Q: What does LC-ωPBE give for Mg4Nb2O9 (P63/m)?
A: The theoretical band gap E_g is 11.3 eV.

Task: estimate the PET-OMat-S (machine-learned potential) result for LiGeP (R3m) (remark: without LO-TO splitting).
Answer: highest Γ-point phonon frequency 365 cm⁻¹

Q: What does optB88-vdW give for YBa2Ag3O6 (P4/mmm) (at 16 GPa)?
A: The N(E) within ~0.4 eV of E_F is 0.099 states/eV per atom.

Task: estimate the PET-OMat-S (machine-learned potential) result for MgHfPtZn (P-42m).
Answer: V/N 17 Å^3/atom

Q: What does LDA give for C7H6N4Se (P-1) (remark: doubtful)?
A: The average electron effective mass is 4.71 m₀.

Task: estimate the LDA result for Ti3TaZn2C2 (P3m1).
Answer: N(E) within ~0.2 eV of E_F 0.650 states/eV per atom

Q: What does SevenNet-l3i5+D3(BJ) (machine-learned potential) give for In4AlPAs4 (Cm) (+2% biaxial strain in the (001) plane, other dimensions held)?
A: The strain energy per atom is 8.483 meV atom⁻¹ and the ⟨σ_∥⟩ (tension positive) is 2.441 GPa.

Q: What does r2SCAN+rVV10 give for Co2Ga2Se5 (P-3m1) (at 4.5 GPa)?
A: The V/N is 19 Å^3/atom.

Task: estimate the GGA-PBEsol result for VRe7 (P4/mmm).
Answer: ΔE_f 0.1 eV atom⁻¹

Q: What does r²SCAN give for Mg2Co3Ga (R-3m)?
A: The transverse sound velocity v_t of the polycrystalline aggregate is 3.404 km/s and the Debye temperature from elastic constants is 468.0 K.

Task: estimate the r²SCAN result for Mn14FeSn (Amm2) (remark: doubtful).
Answer: ΔE_f 0.1 eV atom⁻¹

Q: What does PBEsol+SOC give for CrPd2Ag (P4/mmm)?
A: The theoretical band gap E_g is 0.0 eV.

Task: estimate the HISS result for FeCo3 (P4/mmm) (remark: not the ground state).
Answer: N(E) within ~0.4 eV of E_F 0.344 states/eV per atom, spin polarization near the Fermi level -32.66 % and largest on-site spin moment 3.406 μB

Task: estimate the GGA-PBEsol result for Sc3Ni2Ag3 (P-62m) (remark: without LO-TO splitting).
Answer: highest Γ-point phonon frequency 228 cm⁻¹

Task: estimate the r2SCAN+rVV10 result for C34H16 (P21/c) (-0.75% biaxial strain in the (001) plane).
Answer: V/N 9 Å^3/atom
In experiments on unstrained C34H16 (P21/c), the volume is 9.23 Å³/atom (100 K, diffraction).

Task: estimate the MACE-MPA-0 (machine-learned potential) result for Ti5W (P6/mmm) (remark: without LO-TO splitting).
Answer: highest Γ-point phonon frequency 229 cm⁻¹

Task: estimate the GGA-PBEsol result for Hf3PdCoAuAl3 (P-6).
Answer: ΔE_f -0.6 eV atom⁻¹

Task: estimate the TPSSh result for GaAl2As3 (P3m1) (+3.6% biaxial strain in the (0001) plane).
Answer: theoretical direct band gap 1.249 eV

Q: What does GGA-PBEsol give for C4H12Cl6O4Ta2 (P-1) (remark: doubtful: it includes the strain energy of another functional's geometry)?
A: The ΔE_f is -0.9 eV atom⁻¹.

Q: What does GGA-PBEsol give for NbVN (P4/nmm)?
A: The bulk modulus is 284 GPa.

Task: estimate the HSE result for Zn5SeTe4 (Cm) (+1% uniaxial strain along [001]).
Answer: theoretical band gap E_g 2.1 eV

Task: estimate the r2SCAN+D3(BJ) result for C4H9PO4S (Pc).
Answer: ΔE_f -0.5 eV atom⁻¹

Q: What does LAK give for L10 PdFe (P4/mmm) (remark: not the ground state)?
A: The V/N is 15 Å^3/atom.

Q: What does r²SCAN give for ZrTaRu2 (P4/mmm) (+1.2% uniaxial strain along [100])?
A: The N(E) within ~0.2 eV of E_F is 0.811 states/eV per atom, the avg. Fermi velocity v_F is 3.439 10⁵ m/s, the strain energy per atom is 2.257 meV atom⁻¹ and the σ_uniaxial (tensile > 0) is 3.057 GPa.

Q: What does LDA give for VMnIrAu (Pmmm) (remark: doubtful)?
A: The theoretical band gap E_g is 0.0 eV.

Task: estimate the GGA-PBEsol result for MnFe2Co4Pt2 (P3m1).
Answer: magnetic moment 1.6 μ_B/atom

Task: estimate the r²SCAN result for LaAgSbF (P4/nmm) (-2% uniaxial strain along [001]).
Answer: mean transverse normal strain 0.691 %

Q: What does r²SCAN give for Nb2AlGa (F222)?
A: The N(E) within ~0.4 eV of E_F is 0.335 states/eV per atom.

Task: estimate the LDA result for MgZn3SeTe3 (Amm2).
Answer: theoretical band gap E_g 0.5 eV

Q: What does HSE give for MgHg3Se4 (Pc) (-1% uniaxial strain along [001])?
A: The theoretical direct band gap is 0.608 eV.

Task: estimate the GGA-PBEsol result for an isolated sheet of Sn2SSe.
Answer: lowest q = 0 optical phonon frequency ν_opt (minus sign if imaginary) 46.43 cm⁻¹

Task: estimate the RS-DDH result for double perovskite Ba2CdWO6 (Fm-3m).
Answer: theoretical band gap E_g 4.9 eV